Simulation summary

cubic AlCo$_2$Sc [Fm$\bar{3}$m], using the ScCo$_2$Sn cell parameters | v2-sregTM | net spin moment: 0.00 μB/atom
trigonal MnW$_2$Se$_4$Te$_2$ [P3m1] | rVV10 (remark: not the ground state) | net spin moment: 0.21 μB/atom
MnRu2Sn [R-3m] | N12 | net spin moment: 0.00 μB/atom
IrCo2Al2Ga [I4/mmm] | r2SCAN meta-GGA | net spin moment: 0.12 μB/atom
rhombohedral CrCu$_2$Br$_6$ [R$\bar{3}$], using the Cu$_2$MoBr$_6$ cell parameters | DFT-LDA | net spin moment: 0.25 μB/atom
monoclinic SnMoO$_2$ [C2/m] | HSE06 hybrid DFT | net spin moment: 0.00 μB/atom
orthorhombic FeAlO$_3$ [Amm2] | HSE06 hybrid DFT (remark: not the ground state) | net spin moment: 1.00 μB/atom; vs observed: FeAlO3 (orthorhombic, Pna21): saturation moment per atom 0.08 μB (powder, approximate, spontaneous magnetization per Fe)
triclinic FeInF$_6$ [P$\bar{1}$], -1.5% strain applied along the [11$\bar{2}$0] axis | DFT-LDA | net spin moment: 0.00 μB/atom
CaIrMnSi2 [I-4m2] | HSE06 hybrid DFT | net spin moment: 0.63 μB/atom
orthorhombic NiPtCoMn [Pmmm], +1.5% biaxial strain parallel to (001), zero out-of-plane strain | r2SCAN+rVV10 | net spin moment: 1.74 μB/atom
cubic CoFeWSi [F$\bar{4}$3m] | optB88-vdW | net spin moment: 0.62 μB/atom
ZrV2S3Se3 [P3m1] | rVV10 | net spin moment: 0.24 μB/atom
tetragonal Ni$_2$Pt$_5$Co [I4/mmm] | DFT-LDA | net spin moment: 0.57 μB/atom
hexagonal PbFe$_3$Si$_2$ [P$\bar{6}$m2] | DFT-LDA | net spin moment: 0.72 μB/atom
L10 FePt [P4/mmm] | r2SCAN meta-GGA | net spin moment: 1.77 μB/atom; vs observed: net moment 1.7 μB/atom
orthorhombic Fe$_5$As [Cmmm] | DFT-LDA | net spin moment: 1.56 μB/atom
orthorhombic Mn$_2$LaGe$_2$N [Cmmm], +2% biaxial strain parallel to (001), zero out-of-plane strain | HSE03 | net spin moment: 0.00 μB/atom
tetragonal GaNiFeNb [I$\bar{4}$m2] | MS-B86bl | net spin moment: 0.50 μB/atom
cubic NdCdMg$_2$ [Fm$\bar{3}$m] | DFT (PBEsol) | net spin moment: 0.92 μB/atom
hexagonal Al$_3$MnTiHf$_2$ [P6mm], +2% strain applied along the [11$\bar{2}$0] axis | SCAN+rVV10 (remark: doubtful) | net spin moment: 0.30 μB/atom
CeBr2I [Cmcm], on the lattice of AcBr2I | DFT (PBEsol) | net spin moment: 0.25 μB/atom
tetragonal Tl$_2$VF$_4$ [I4/mmm], +2.4% biaxial strain parallel to (001), zero out-of-plane strain | AM05+U | net spin moment: 0.43 μB/atom
trigonal Mn$_8$SeTe$_7$ [P3m1] | HSE06 hybrid DFT (remark: not the ground state) | net spin moment: 2.50 μB/atom
tetragonal AuNi$_5$ [P4/mmm] | r2SCAN meta-GGA | net spin moment: 0.58 μB/atom
orthorhombic PtCo [Pmma] | rev-vdW-DF2 (remark: not the ground state) | net spin moment: 0.00 μB/atom; vs observed: PtCo (tetragonal, P4/mmm): saturation moment per atom 1.18 μB
tetragonal AuV [P4/nmm], using the TiAu cell parameters | DFT-LDA | net spin moment: 0.22 μB/atom
cubic Fe$_4$HfMg [F$\bar{4}$3m] | r2SCAN meta-GGA | net spin moment: 1.33 μB/atom
Mn2AlB2 MAB phase [Cmmm] | DFT (PBEsol) | net spin moment: 0.13 μB/atom
orthorhombic Fe$_3$Sr$_2$O$_5$ [Cmmm] | BEEF-vdW | net spin moment: 1.02 μB/atom
tetragonal AlEr$_2$La [P4/mmm] | r2SCAN meta-GGA | net spin moment: 1.40 μB/atom
monoclinic IrCs$_4$O$_4$ [C2/m] | TASK | net spin moment: 0.33 μB/atom
rhombohedral Mn$_3$Ta$_2$Si [R$\bar{3}$m] | DFT (PBEsol) | net spin moment: 0.46 μB/atom